Calculated properties

| formula | symmetry | case | functional | remark | volume per atom [A^3/atom] | lab value |
|---|---|---|---|---|---|---|
| Fe6CN2 | P-31m | at 10 GPa | DFT-PBEsol | - | 8.7 | - |
| MgCd₃Se₃Te | Pmm2 | - | SOGGA | - | 22.9 | - |
| 1T-ZrTe₂ | - | - | r2SCAN+D3(BJ) | - | 30.7 | - |
| Pb₂FeTaO₆ | Pmm2 | - | MACE-MPA-0 (machine-learned potential) | not the ground state | 13.6 | - |
| AcCd2BiO6 | R3 | R3 order with 50% unlike pairs | MACE-MPA-0 (machine-learned potential) | - | 15.2 | - |
| B₂PN | Amm2 | - | r2SCAN+rVV10 | - | 12.4 | - |
| layered LiNbO₂ | - | -3% uniaxial strain along [1-100] | PET-OMAD-S (machine-learned potential) | - | 9.2 | unstrained LiNbO2 (P63/mmc): volume = 9.66 Å³/atom (diffraction) |
| Zr₂Zn₃Ga | Fmmm | - | DFT-PBEsol | - | 16.7 | - |